Computed values

When NiSrOS (Pmmm, #47) is calculated with GGA-PBE (remark: doubtful), the net magnetic moment μ is 0.15 μ_B/atom.
We ran GGA-PBE on VNbTi2S8 (Pmmm, #47) and found that its net magnetic moment μ is 0.10 μ_B/atom.
We ran GGA-PBE on Mn6ZnPbC2 (P4/mmm) (on the lattice of Mn6ZnGaC2) and found that its net magnetic moment μ is 0.81 μ_B/atom.
When Cu3CrMn2O6 (C2/m) is calculated with PBE+U, the net magnetic moment μ is 0.92 μ_B/atom.
We ran GGA-PBEsol on VZrO4 (Pmc2_1, #26) (ferromagnetic) and found that its net magnetic moment μ is 0.17 μ_B/atom.
When MnS2 (manganese disulfide) (Pnnm, #58) is calculated with RPBE, the net magnetic moment μ is 0.00 μ_B/atom.
We ran r²SCAN on Ni4PtFe (P3m1, #156) and found that its net magnetic moment μ is 0.98 μ_B/atom.
We ran r²SCAN+rVV10 on CdI2-type cobalt(II) iodide (remark: not the ground state) and found that its net magnetic moment μ is 1.00 μ_B/atom.
When Fe3La4Si5 (Amm2, #38) is calculated with GGA-PBE, the net magnetic moment μ is 0.00 μ_B/atom.
When PdPt2Co3 (P4/mmm, #123) (uniaxial strain ∥ [110]: +1.6%, transverse dimensions constant) is calculated with GGA-PBEsol, the net magnetic moment μ is 1.11 μ_B/atom.
We ran GGA-PBEsol on La2FeAlO6 (R-3) (-1% biaxial strain in the (0001) plane) and found that its net magnetic moment μ is 0.10 μ_B/atom.
We ran SCAN on Pd3Fe2Mn (P4/mmm, #123) ([001], [100] shear strain component = +4.5%) and found that its net magnetic moment μ is 1.92 μ_B/atom.
We ran r²SCAN on PtCoFe6 (P4/mmm, #123) and found that its net magnetic moment μ is 2.40 μ_B/atom.
We ran GGA-PBE on MoHfO4 (P2_1/c, #14) and found that its net magnetic moment μ is 0.33 μ_B/atom.
As measured, AlNdSi (I41md) has a saturation moment per atom of 0.9667 μB (noncentrosymmetric tetragonal I4_1md, single crystal, in a saturating field, 2 K, magnetometry). When AlNdSi (I4_1md, #109) is calculated with GGA-PBE, the net magnetic moment μ is 1.14 μ_B/atom.
When MnHg (P4/mmm, #123) (cell parameters taken from PtMn) is calculated with GGA-PBEsol, the net magnetic moment μ is 0.00 μ_B/atom.
When GaFeZn4O7 (P6_3/mmc, #194) is calculated with PBE+U, the net magnetic moment μ is 0.39 μ_B/atom.
When B2 CuTi (cell parameters taken from TiRu) is calculated with GGA-PBEsol, the net magnetic moment μ is 0.44 μ_B/atom.
We ran rSCAN on CrFeSi2 (P2_1, #4) ([100] axis strained uniaxially by +3%) and found that its net magnetic moment μ is 0.46 μ_B/atom.
We ran revTPSS on NiO (R-3m) and found that its net magnetic moment μ is 0.00 μ_B/atom.
When NiCoRuHf (F-43m, #216) is calculated with r²SCAN, the net magnetic moment μ is 0.69 μ_B/atom.
When VSe2 (vanadium diselenide) (P-3m1, #164) is calculated with DFT-LDA (remark: doubtful), the net magnetic moment μ is 0.00 μ_B/atom.
When NiPtFe2 (Pmmm, #47) (+3% (010) biaxial strain) is calculated with GGA-PBEsol, the net magnetic moment μ is 1.65 μ_B/atom.
We ran r²SCAN on Cu8VO6 (P63cm) and found that its net magnetic moment μ is 0.07 μ_B/atom.